First-principles data

Calculations on Pt3Se2Te4 (space group No. 8) with PBE+D3(BJ) yield a mean atomic volume of 22.7 Å³ per atom.
With PBE, we obtain for wurtzite zinc selenide (space group No. 186) a mean atomic volume of 23.5 Å³ per atom. In the lab, it shows a volume of 22.39 Å³/atom (diffraction).